At the SevenNet-l3i5 (machine-learned potential) level, RuCo8 (I4/mmm, #139) shows a bulk modulus of 156 GPa. According to r2SCAN meta-GGA, Mn4FePtCo4 (P4mm, #99) has a density of states within about 0.2 eV of the Fermi level of 0.822 states/eV per atom, a spin polarisation near the Fermi level of 29.77 %, a shear modulus (Hill average) of 95.82 GPa, a Young's modulus (Hill average) of 243.7 GPa, an elastic constant C11 of 270.2 GPa and an elastic constant C12 of 122.0 GPa. At the r2SCAN meta-GGA level, WNi4Al3 (I4/mmm, #139) (+1% uniaxial strain parallel to [001]) shows a volume of 12 Å³/atom. According to HSE06 hybrid DFT, MgScAlHfO6 (R3) has a calculated band gap of 6.4 eV. According to r2SCAN meta-GGA, Ti6PdSn (R-3, #148) has a density of states within about 0.4 eV of the Fermi level of 1.128 states/eV per atom. At the DFT (PBEsol) level, tetragonal perovskite barium zirconium sulfide shows an elastic constant C33 of 163.1 GPa, an elastic constant C44 of 25.32 GPa, a Poisson's ratio (Hill average) of 0.298, a longitudinal speed of sound in a polycrystal of 5.247 km/s, a transverse speed of sound in a polycrystal of 2.813 km/s and an elastic Debye temperature of 323.6 K. At the DFT (PBEsol) level, Rh2CoNiAl4 (P4mm, #99) shows a formation energy of -0.9 eV/atom. As measured, C14H10N4O4 (P-1) at ambient pressure has a volume of 10.53 Å³/atom (298 K, diffraction). At the r²SCAN+D3(BJ) level, C14H10N4O4 (P-1) (at 1.5 GPa) shows a volume of 9 Å³/atom. At the r2SCAN meta-GGA level, YSc4AlN6 (P3m1, #156) shows an elastic Debye temperature of 820.1 K. At the HSE06 hybrid DFT level, CoNi2Rh3Al6 (Pm) shows a formation energy of -1.0 eV/atom. According to DFT (PBEsol), MgPbP2 (I-42d, #122) (+0.8% uniaxial strain parallel to [001]) has a calculated smallest direct gap of 0.429 eV. According to r2SCAN meta-GGA, ScCoZn (Imma) has a longest distance from Co to its first shell of neighbours of 2.969 Å.